First-principles data

Crystal & Space group & System & Functional & Remark & Theoretical min. direct gap [eV] & experimental value \\
\hline
W$_2$MoS$_3$Se$_3$ & Cm & - & PBE+D3(BJ) & - & 1.472 & - \\
cotunnite plumbous fluoride (001) surface & - & film thickness 7.8 Å & AM05 & - & 4.593 & bulk PbF2 (cubic, Fm-3m): band gap = 5.0 eV \\
HfSSe & C2/m & freestanding sheet, N = 3 layers & HSE06@PBE & - & 1.332 & - \\
orthorhombic disilver sulfate & - & - & HSE06@PBE & - & 3.092 & - \\
c-boron monophosphide (110) surface & - & film thickness 6.4 Å & DFT (PBE) & - & 1.536 & BP (F-43m): smallest direct gap = 4.25 eV (film, photo- and electroreflectance) \\
BN (boron nitride) & Fmm2 & freestanding sheet, N = 5 layers & HSE06@PBE & - & 5.812 & BN (hexagonal (h-BN), P63/mmc): smallest direct gap = 6.4 eV (film, 300 K, photocurrent spectroscopy) \\
indium aluminum gallium phosphide (In$_2$AlGaP$_4$) & Cm & (010) surface plane, film thickness 10.1 Å & r2SCAN meta-GGA & - & 1.731 & - \\
GaAl$_2$SbAs$_2$ (11$\bar{2}$0) surface & P3m1 & film thickness 8.4 Å & DFT (PBE) & - & 1.259 & - \\
Al$_4$P$_3$As & Cm & - & HSE06@PBE & - & 2.438 & - \\
LiInTe$_2$ (lithium indium ditelluride) & P3m1 & (11$\bar{2}$0) surface plane, film thickness 9.0 Å & HSE06+D3(BJ) & - & 1.868 & bulk LiInTe2 (chalcopyrite, I-42d): band gap = 1.46 eV \\
yttrium aluminum nitride (YAlN$_2$) & P3m1 & - & PBE0@PBE & - & 4.351 & - \\
WMoSTe$_3$ & C2/m & freestanding sheet, 1-layer slab & DFT-LDA & - & 1.326 & - \\
AlGa$_2$B$_3$N$_6$ (010) surface & Cm & film thickness 8.6 Å & HSE03 & doubtful: the cells may differ in a second way, such as a distortion that only some of them made, so their differences needn't come from the stated change & 3.342 & - \\
MoSSe & P6$_3$mc & - & DFT-LDA & - & 1.591 & - \\
GaAlO3 & - & (100) film, about 12 Å thick (on the ordered crystal's own axes), with In for the outermost Al & HSE06@PBE & - & 3.987 & - \\
magnesium zinc oxide (MgZnO$_2$) & P3m1 & (11$\bar{2}$0) surface plane, film thickness 4.9 Å & PBE+D3 & - & 2.222 & MgZnO2 (alloy, P63mc): band gap = 4.5 eV (film) \\
NaYS$_2$ (sodium yttrium sulfide) & R$\bar{3}$m & (11$\bar{2}$0) surface plane, film thickness 9.8 Å & DFT (PBEsol) & - & 1.814 & - \\
delafossite silver gallate (11$\bar{2}$0) surface & R$\bar{3}$m & film thickness 4.5 Å & DFT (PBEsol) & - & 0.911 & bulk AgGaO2 (Pna21): band gap = 2.19 eV (powder) \\
Li2GeWO6 & R-3 & - & HSE06@PBE & - & 4.686 & - \\
NaCl-type lithium fluoride (001) surface & - & film thickness 17.6 Å & MS2 & - & 7.392 & bulk LiF (Fm-3m): band gap = 13.6 eV (direct) \\
CdZnSSe & R3m & - & r2SCAN+D3(BJ) & - & 1.066 & Cd0.5Zn0.5S0.5Se0.5 (wurtzite, P63mc): band gap = 2.45 eV (film, 300 K, optical transmission) \\
Ge$_3$H & - & freestanding sheet & PBE+D2 & - & 0.471 & - \\
HfMoN$_2$O$_2$ & C2/m & - & HSE06@PBE & - & 2.349 & - \\
Pb2SnTiO6 & I4/m & - & HSE06 hybrid DFT & - & 3.641 & - \\